* Zr2HfCN2 (I4/mmm, No. 139): DFT-PBEsol atomic volume 12.0 Å³/atom
* T2-MgAl2C2 (P-3m1, No. 164), biaxially strained by +1.2% in the (0001) plane: GW (G0W0@PBE) calculated energy band gap 2.27 eV
* Al2TaNbO8 (aluminum tantalum niobium oxide) (Cm, No. 8), uniaxial strain ∥ [010]: -1.5%: PW91 calculated minimum direct band gap 3.841 eV
* GeSe (germanium selenide), atomically thin sheet: DFT (LDA) (remark: without LO-TO splitting) highest optical phonon frequency at Γ 237 cm^-1
* In2Ga4AlAs7 (Imm2): DFT-PBEsol atomic volume 24.2 Å³/atom
* SrLaGaO4 (strontium lanthanum gallate) (I4mm, No. 107): DFT-r2SCAN atomic volume 13.3 Å³/atom
* InSbNi2O6 (R3, No. 146), biaxially strained by -3% in the (0001) plane: DFT-PBEsol unit-cell edge length a 5.048 Å, unit cell dimension c 14.48 Å, volumetric mass density 7.016 g/cm3, average distance from each atom to its closest neighbor 1.995 Å, shortest In–X distance (X in the first shell) 2.100 Å, d_max from In to its first coordination shell 2.247 Å [experiment: unstrained InSbNi2O6 (trigonal corundum-related Ni3TeO6 type, R3): a = 5.217, c = 14.017 Å (295 K, hexagonal setting, X-ray powder diffraction)]
* PbGe2C (P3m1, No. 156), pressurized to 1.5 GPa: DFT-r2SCAN density of states within about 0.2 eV of the Fermi energy 0.453 states/eV per atom
* RbNaH2O2 (Pm, No. 6): PBE+D3 atomic volume 16.1 Å³/atom
* GaB3P4 (P-43m): rSCAN effective mass of electrons 0.26 m0
* ZnTiH6 (Imma): DFT-PBE net spin moment 0.08 Bohr magnetons per atom
* ordered Ta0.5Nb0.5C (P-6m2, No. 187), biaxially strained by +2.25% in the (10-10) plane: DFT-r2SCAN total DOS at the Fermi energy 0.797 states/eV per atom, average Fermi velocity 3.698 10⁵ m/s
* Fe2Co3Pt (Cmmm), -1.6% biaxial strain in the (100) plane: EAM (force field) total energy per atom referenced to zero strain 7.672 meV/atom, average in-plane stress (σ_xx + σ_yy)/2 (tensile > 0) -6.980 GPa
* ScGa3Al2N6 (scandium gallium aluminum nitride) (P3m1, No. 156), pressurized to 4 GPa: HSE03 calculated minimum direct band gap 3.653 eV
* In2NP (P-4m2, No. 115): DFT-PBEsol stiffness matrix element C44 43.85 GPa, ν (Hill average) 0.327, hardness (Vickers, empirical estimate) 5.384 GPa, longitudinal sound velocity v_l (polycrystalline) 4.938 km/s, polycrystalline shear wave velocity 2.502 km/s, θ_D from elastic constants 307.5 K
* ordered AlP0.5As0.5 (P3m1, No. 156), uniaxial strain ∥ [0001]: -3%: DFT-PBEsol total energy per atom referenced to zero strain 9.066 meV/atom, tension-positive uniaxial stress -4.331 GPa